First-principles data

Formula  Symmetry  Case  lab value  Theory  Remark  Result
InSb5Se4Te5  -  neutral Sb-on-Se antisite (site 1 of 4) in a sheet, 30-atom cell  -  optB88-vdW  doubtful  work function 5.06 eV
titanium dioxide-II  -  $\mathrm{Fe_{Ti}}$, sublattice concentration 1/8  TiO2 (Pbcn): band gap = 3.18 eV (powder, nanostructure, valence-loss EELS and UV-VIS diffuse reflectance)  DFT-PBEsol  doubtful  computed largest energy gap near the Fermi level 0.701 eV
tetragonal nickel chromite  -  $\mathrm{Al_{Ni}}$, sublattice concentration 1/4  -  DFT-PBEsol  doubtful  substitutional energy -4.18 eV
Mg$_2$ScZn  P4mm, #99  $\mathrm{Cd_{Zn}}$, sublattice concentration 1/8  -  optB88-vdW  -  density of electronic states g(E) within roughly 0.4 eV on either side of the Fermi level 0.710 states/eV per atom
TiPt$_2$Cu  P4/mmm, #123  (110) slab, 9.1 Å thin film  -  DFT-PBEsol  -  surface formation energy 1.60 J m-2
Sr$_2$NiRu$_3$Ge$_4$  C222, #21  -  -  DFT-PBEsol  doubtful: it relaxed to a cell whose proportions differ from the given one's by over 8%  cell volume per atom 18.4 Å3/atom
PdCo$_2$NiGe$_2$  P3m1, #156  (11-20) slab, 8.0 Å thin film  -  SevenNet-0 (machine-learned potential)  -  surface formation energy 1.13 J m-2
RaAs$_3$  C2/m, #12  $\mathrm{La_{Ra}}$, sublattice concentration 1/8  -  DFT-PBEsol  doubtful: the cell isn't fully relaxed  density of electronic states g(E) within roughly 0.4 eV on either side of the Fermi level 0.222 states/eV per atom
Ta$_2$VC$_2$Si  I4mm, #107  $\mathrm{v_{Ta}}$[0] (5-fold site), 30-atom simulation cell  -  r²SCAN+SOC  -  density of electronic states g(E) within roughly 0.4 eV on either side of the Fermi level 0.310 states/eV per atom
TiRu5Si4  P4/mmm  -  -  MACE-MPA-0 (machine-learned potential)  -  Hill shear modulus 116.9 GPa; aggregate Young's modulus Y (VRH) 308.4 GPa; elastic modulus C$_{11}$ 510.8 GPa; elastic modulus C$_{12}$ 174.3 GPa; elastic modulus C$_{13}$ 175.8 GPa; elastic modulus C$_{33}$ 482.5 GPa
In$_5$Ga$_2$N$_7$  I-4m2, #119  $\mathrm{Sn_{In}}$ (site 1 of 3), x_Sn = 20%  -  DFT-HSE06  -  computed largest energy gap near the Fermi level 0.204 eV; computed electronic gap between occupied and empty levels 0.000 eV
Lu$_2$TlF$_7$  Cmmm, #65  -  -  r²SCAN+SOC  doubtful  directional harmonic mean hole mass ⟨1/m$_h$*⟩⁻¹ 9.218 m_e